First-principles data

ScGa₂ (No. 191) | BEEF-vdW | average volume per atom 17.9 A^3/atom; vs experimental value: ScGa2 (Imma): volume 18.06 Å³/atom (diffraction)
Mg2CdZnO4 (P-4m2) | SevenNet-0 (machine-learned potential) | C44 52.42 GPa | isotropic Poisson ratio (VRH) 0.358 | longitudinal wave speed c_L in a polycrystal 5.935 km s⁻¹ | transverse wave speed c_T in a polycrystalline solid 2.793 km s⁻¹ | θ_D from the mean sound velocity 393.9 K